Co4Cu3 (I4/mmm) was studied in PET-OMat-S (machine-learned potential), where its cell volume per atom equals 11 Å^3/atom.
Na2NiCrF7 (Imma) (-1.5% biaxial strain in the (001) plane, other dimensions held) was studied in DFT (r2SCAN) (remark: doubtful), where its directionally averaged hole effective mass (harmonic mean) equals 6.969 mₑ.
Within hybrid DFT (HSE06), tetragonal InRhTa4 (#97) is found to have a cell volume per atom of 18 Å^3/atom.
Within SOGGA, RuAu2O2F4 (C2/m) is found to have a reflectance (589 nm) of 46.35 %, a real refractive index (589 nm) of 1.530, a 589 nm extinction coefficient of 2.237, a real refractive index (193 nm) of 1.519 and a 193 nm extinction coefficient of 0.840.
monoclinic IrAg2BaF8 (#10) ((100) plane strained biaxially by +4.5%, remaining dimensions unchanged) was studied in DFT (PBEsol), where its net magnetization equals 0.1 μ_B/atom.
triclinic C8H12Se4 (#2) was studied in HSE06+D3(BJ), where its theoretical electronic band gap equals 2.2 eV.
LaNiO2 (P4/mmm) (at 5 GPa) was studied in HSEsol, where its DOS near EF (about ±0.2 eV) equals 0.076 states/eV per atom, its spin polarization P close to the Fermi level equals 74.88 % and its largest single-site spin moment (m_max) equals 0.973 μ_B.
Within DFT (LDA), tetragonal Ga4NiMn (#123) is found to have a net magnetization of 0.4 μ_B/atom.
orthorhombic Ni3Ti (#59) was studied in vdW-DF-cx, where its reflectance (589 nm) equals 59.60 %, its real refractive index (589 nm) equals 4.349, its 589 nm extinction coefficient equals 3.801, its real refractive index (193 nm) equals 0.896 and its 193 nm extinction coefficient equals 1.893.
trigonal W2Si (#162) was studied in MS2, where its theoretical electronic band gap equals 0.0 eV.
Within DFT (r2SCAN), YCo2P2 (P4/nmm) is found to have a ΔHf of -1.0 eV/atom.
tetragonal Al3PtFe2 (#123) was studied in hybrid DFT (HSE06), where its DOS near EF (about ±0.2 eV) equals 0.237 states/eV per atom, its spin polarization P close to the Fermi level equals 5.98 % and its largest single-site spin moment (m_max) equals 0.060 μ_B.
Within PBEsol+SOC, rhombohedral HoNaO2 (#166) is found to have a largest single-site spin moment (m_max) of 3.720 μ_B and a maximum absolute local orbital moment of 3.142 μ_B.
TaSn2S2Se4 (C2/m) (+1.5% shear strain between [010] and [100]) was studied in DFT (LDA), where its DOS near EF (about ±0.2 eV) equals 0.223 states/eV per atom.
Within PET-OMAD-S (machine-learned potential), tetragonal ordered Mg0.5Hg0.5PbP2 (#82) (at the lattice parameters of MgHgSn2P4) is found to have a shear modulus (VRH average) of 19.75 GPa, an E_VRH of 54.13 GPa, an elastic stiffness c11 of 84.41 GPa, an elastic stiffness c12 of 62.71 GPa, an elastic stiffness c13 of 61.40 GPa and an elastic stiffness c33 of 85.28 GPa.
cubic AlCo2Mn (#225) ((001) biaxial strain, ε = -0.75%) was studied in TASK, where its net magnetization equals 1.2 μ_B/atom. In experiments on unstrained AlCo2Mn (Fm-3m), the saturation moment per atom is 0.99 μB (polycrystal, 5 K, SQUID magnetometry).